DFT results

CaAgP in P-62m
functional: r2SCAN+rVV10
V/N: 20 Å³ per atom
lab value: volume 19.93 Å³/atom (diffraction)

trigonal Na2MnF6 in P-31m
functional: r2SCAN+U+rVV10
V/N: 12 Å³ per atom

cubic MgTiAu2 in Fm-3m
functional: r2SCAN
V/N: 17 Å³ per atom

hexagonal NbFeBe4 in P-6m2
functional: r2SCAN
V/N: 10 Å³ per atom

LiBeH3 in R-3c
functional: r2SCAN
V/N: 6 Å³ per atom
lab value: LiBeH3 (Pnma): volume 6.30 Å³/atom (diffraction)

triclinic chromium(II) fluoride (CrF2) in P-1
functional: r2SCAN+U
V/N: 14 Å³ per atom
lab value: CrF2 (P21/c): volume 12.96 Å³/atom (diffraction)

Cr6PtSi in Pm-3
functional: r2SCAN
V/N: 14 Å³ per atom

trigonal NaLuCdF6 in P3
functional: PBE0
V/N: 12 Å³ per atom

Ac6PtI10 in P-1
functional: r2SCAN+rVV10
V/N: 46 Å³ per atom

La2MgCrO6 in P21/c
functional: PBE
V/N: 12 Å³ per atom

rhombohedral Ba3AuO2I3 in R32
functional: PBE
V/N: 36 Å³ per atom

Hf6NiGa2 in P-62m
functional: r2SCAN
V/N: 19 Å³ per atom

β-lithium gallate
functional: r2SCANh
V/N: 11 Å³ per atom
lab value: volume 10.75 Å³/atom (diffraction)

cubic ZrNiCu4 in F-43m
functional: r2SCAN
V/N: 13 Å³ per atom

trigonal NiGa2Se4 in P-3m1
functional: r2SCAN+rVV10
V/N: 23 Å³ per atom

LiCuMnTeO6 in P1
functional: r2SCAN+U
V/N: 11 Å³ per atom